Simulation summary

An ultrathin sheet of BN (boron nitride) (space group P$\bar{6}$m2) (3 layers) was studied in DFT-PBE (remark: doubtful), where its electron effective mass equals 0.51 m_e.
Within DFT (LDA), Li$_{i}^{0}$ in ScGa$_2$N$_3$ (space group P3m1) (48-atom cell) is found to have a largest shift of a host atom of 0.109 Å.
ZrMoN2 (space group P-6m2) was studied in DFT (LDA) (remark: doubtful: it includes the strain energy of another functional's geometry), where its formation energy equals -1.32 eV/atom.
Ir$_4$Cd (space group R$\bar{3}$m) was studied in PET-OMAD-S (machine-learned potential), where its formation energy equals 0.12 eV/atom.
Ga substituting for Al in SrAl2Si2 (space group P-3m1) (1 in 12) was studied in DFT (r2SCAN), where its lattice constant a equals 4.187 Å, its lattice constant c equals 7.437 Å, its mean distance from the doped site to its 4 nearest neighbours equals 2.537 Å and its change in volume per atom equals -0.097 %.
The (0 0 1) face of rock salt strontium oxide (space group Fm$\bar{3}$m) (7.8 Å film) was studied in hybrid DFT (HSE06), where its ionization potential equals 4.53 eV.
The (10-10) surface of LiPt2Sn (space group P63/mmc) (3.9 Å film) was studied in DFT-PBE, where its work function equals 4.52 eV.
Ag$_{Ca}^{0}$ in Ca$_3$Ag$_3$As$_2$P (space group P31m) (27-atom cell, from the pure elements) was studied in DFT-PBEsol, where its formation energy equals 3.22 eV.
Within RPBE, an ultrathin sheet of FePTe$_3$ is found to have an ionization potential of 4.63 eV.
Within PBE+D3(BJ), the (0 0 1) face of CdAs (space group Pbca) (12.2 Å film) is found to have a calculated smallest direct gap of 0.482 eV.
Within PET-OMAD-S+D3(BJ) (machine-learned potential), a sheet of Sn3GeS8 (space group P2/m) (1 layer) is found to have a cleavage energy of 0.50 J/m2.
Within SevenNet-l3i5 (machine-learned potential), the (11-20) surface of HfWC (space group P3m1) (7.7 Å film) is found to have a surface energy of 2.92 J/m2.
zinc blende mercury telluride was studied in PBEsol+D3(BJ), where its calculated band gap equals 0.00 eV. When HgTe (F-43m) is measured, the band gap is 0.0 eV (300 K).
Within DFT-PBE, V$_{Ta}^{0}$ in TaMoCN (space group P3m1) (36-atom cell) is found to have a mean outward shift of the defect site's first shell of neighbours of 0.083 Å and a largest shift of a host atom of 0.211 Å.
Within DFT-PBEsol, Cd$_2$P$_3$I (space group C2/c) is found to have a volume of 23.4 Å³/atom. In the lab, Cd2P3I (Cc) shows a volume of 23.74 Å³/atom (diffraction).
Se substituting for Br in AgNaBr2 (space group R-3m) (1 in 14) was studied in DFT-PBEsol, where its net spin moment of the cell equals 1 μB and its largest spin moment on one atom equals 0.217 μB.
The (1 1 0) face of rock salt lead sulfide (8.3 Å film) was studied in DFT-PBE, where its electron affinity equals 3.15 eV. When PbS (Fm-3m) is measured, the electron affinity is 4.6 eV (300 K).
V$_{C}^{0}$ (site 3 of 3) in moissanite-6H (silicon carbide) (48-atom cell, C-rich) was studied in DFT-PBEsol, where its formation energy equals 3.85 eV.
Within MACE-MPA-0 (machine-learned potential), P$_{S}$ (next to 3 Sb) in SbNbS$_4$ (space group P$\bar{6}$m2) (1 in 16) (remark: doubtful: it includes the strain energy of another functional's geometry) is found to have a substitution energy of 0.99 eV.
Within DFT (LDA), 3R-molybdenum diselenide is found to have a calculated band gap of 0.68 eV. Measurements on MoSe2 (R3m) find an optical gap of 1.54 eV (nanostructure, 1 layer, photoluminescence).
The (10$\bar{1}$0) face of α-scandium (17.2 Å film) was studied in DFT-PBEsol, where its density of states within about 0.2 eV of the Fermi level equals 2.027 states/eV per atom.
NaTaO$_3$ (sodium tantalate) (space group R3c) was studied in DFT-PBEsol, where its volume equals 11.9 Å³/atom. In experiments on NaTaO3 (Pnma), the volume is 12.54 Å³/atom (diffraction).
Within DFT (r2SCAN), ordered Si$_{0.75}$Ge$_{0.25}$ (space group P$\bar{4}$m2) is found to have a lattice constant a of 3.882 Å and a lattice constant c of 5.490 Å.
BaZnOS (barium zinc oxysulfide) (space group Cmcm) was studied in r2SCAN+D3(BJ), where its formation energy equals -2.12 eV/atom.